First-principles data

[r²SCAN] Ag1 Sr1 [Pm-3m]: theoretical band gap = 0.0 eV
[HSEsol] Ba1 I4 Mg1 [P21/c]: theoretical band gap = 4.5 eV
[r²SCAN] B2 C6 Os3 W7 [P3m1]: theoretical band gap = 0.0 eV
[HSE06] BiB2O3F3 [P1]: theoretical band gap = 6.2 eV
[GW (G₀W₀@r²SCAN)] potassium metaplumbate [Cmc21], start: r²SCAN: theoretical band gap = 3.3 eV
[r²SCAN] Al2 Ba2 Fe2 H13 [P312]: theoretical band gap = 0.0 eV
[r²SCAN] Al1 F1 O4 Sr3 [I4/mcm]: theoretical band gap = 5.0 eV
[HSE06] I6 Tc1 Tl2 [Fm-3m]: theoretical band gap = 1.5 eV
[r²SCAN+rVV10] calcium diazide [Fddd]: theoretical band gap = 3.9 eV
[r²SCAN] Au1 In1 Mn1 [F-43m]: theoretical band gap = 0.0 eV
[HSE06] Be2 Mg3 N6 Zr2 [R-3m]: theoretical band gap = 2.1 eV
[HSE06] α-bismuth(I) bromide: theoretical band gap = 1.1 eV; vs lab value: band gap = 0.26 eV (4.2 K, scanning tunnelling spectroscopy away from step edges)
[HSE06] Ag1 As2 Li1 Mn2 [P4/nmm]: theoretical band gap = 1.4 eV
[DD-r²SCANH with spin-orbit coupling] Al1 Cs2 F6 Na1 [Fm-3m]: theoretical band gap = 12.6 eV
[HSE06] N3 Ta1 Th1 [Pnma]: theoretical band gap = 1.5 eV
[r²SCAN+U] F4 La2 Mn1 Si1 [P4/nmm]: theoretical band gap = 0.0 eV
[HSE06] potassium digermanate [R3]: theoretical band gap = 4.7 eV
[r²SCAN] Li4HgNiO4 [R-3m]: theoretical band gap = 1.2 eV
[GGA-PBE] Cs2MoRe2As3 [Amm2]: theoretical band gap = 0.0 eV
[r²SCAN+D4] nitrogen(II) oxide [Cmcm]: theoretical band gap = 0.0 eV
[r²SCANh] CuBS2 [C222]: theoretical band gap = 2.5 eV; vs lab value: CuBS2 (I-42d): optical gap = 3.61 eV (at an unstated temperature, by diffuse reflectance, on a powder)
[HSE06] Br3 I1 Rb4 [Im-3m]: theoretical band gap = 5.0 eV
[HSE06] Cd1 H1 Sb1 Sr1 [P63mc]: theoretical band gap = 1.6 eV
[HSE06] Cd1 Ge1 I4 [C2/m]: theoretical band gap = 2.7 eV
[r²SCAN+rVV10] Au1 Ca2 Sb1 [Fm-3m], no spin: theoretical band gap = 0.5 eV
[r²SCAN+rVV10] Co1 O4 Te1 [P21/c]: theoretical band gap = 0.3 eV; vs lab value: band gap = 2.42 eV (dirutile-type monoclinic, optical absorption spectroscopy)
[GGA-PBE] I4 Lu1 Na1 O12 [P1]: theoretical band gap = 3.5 eV
[HSE06] Ba1 Lu3 N5 Zr1 [R3m]: theoretical band gap = 0.8 eV
[HSE06] Li1 O4 Ti1 Y1 [P4/nmm]: theoretical band gap = 4.0 eV
[HSE06] Mg1 S4 Ta2 [Pnnm]: theoretical band gap = 0.9 eV
[HSE06] Pt3 S3 Se1 Tl2 [Cm]: theoretical band gap = 0.8 eV
[r²SCAN+U+rVV10] WNF3 [Imm2]: theoretical band gap = 2.7 eV